| crystal | space group | system | functional | remark | result | observed |
|---|---|---|---|---|---|---|
| monoclinic hafnium titanium vanadium nitride Hf₂Ti₂VN₅ | C2/m, monoclinic | (001) plane strained biaxially by +2%, remaining dimensions unchanged | r²SCAN | - | density of states within about 0.2 eV of the Fermi level 0.354 states/eV per atom; energy relative to the unstrained cell 16.48 meV/atom; mean in-plane stress, positive in tension 12.53 GPa | - |
| SnGeO4 | Cmmm | - | PET-MAD-S 1.6 (machine-learned potential) | - | volume 11 Å³/atom | - |
| Cd4SSeTe2 | P3m1 | - | MACE-MPA-0 (machine-learned potential) | - | volume 33 Å³/atom | - |
| hexagonal ordered PdCuIn₀.₅Ga₀.₅ | P6̄m2, hexagonal | - | LDA | - | calculated band gap 0.0 eV | - |
| B1 barium monotelluride | - | [001] axis strained by +3.6%, remaining dimensions unchanged | HSE06 | - | calculated smallest direct gap 2.574 eV | - |
| cubic TiHfBiLiO₆ | F4̄3m, cubic | under 12 GPa | GLLB-SC | - | calculated smallest direct gap 3.968 eV | - |
| cubic ordered Si₀.₂₅Ge₀.₇₅C | P4̄3m, cubic | ε_[001] = +2%, uniaxial | SevenNet-0 (machine-learned potential) | - | volume 12 Å³/atom | - |
| monoclinic nickel palladium germanide NiPd₃Ge₄ | Pm, monoclinic | (001) plane strained biaxially by +1.2% | PBEsol | - | volume 15 Å³/atom | - |
| SrCaNb2O6 | Imm2 | - | PBEsol | - | calculated band gap 0.0 eV | - |
| monoclinic magnesium cadmium zinc oxide Mg₂CdZn₃O₆ | Cm, monoclinic | ε_[001] = -2.25%, uniaxial | PBEsol | - | volume 12 Å³/atom | - |
| rocksalt sodium fluoride | - | - | PBEsol | without LO-TO splitting | highest zone-center phonon 251 cm-1 | highest zone-centre phonon = 250.5 cm⁻¹ |
| tetragonal strontium lead tin oxide SrPbSn₂O₆ | I4̄2m, tetragonal | ε_[110] = -1.5%, uniaxial | PBE | - | mean transverse strain 0.398 % | - |
| Sr2AlTaO6 | P4/mmm | -0.5% uniaxial strain along [100] | vdW-DF-cx | - | calculated band gap 1.1 eV | - |
| orthorhombic intermetallic TaV₂W₃ | Cmmm, orthorhombic | ε_[100] = -1.5%, uniaxial | LDA | - | longest distance from V to its first shell of neighbours 3.055 Å; mean transverse strain 0.524 % | - |
| hexagonal MoN (molybdenum mononitride) | P6₃/mmc, hexagonal | (0001) plane strained biaxially by -2.4% | LDA (VWN) | - | density of states within about 0.2 eV of the Fermi level 0.368 states/eV per atom | - |
| In2Ga3Al3N8 | Pm | -1% biaxial strain in the (100) plane | PBEsol | - | volume 12 Å³/atom | - |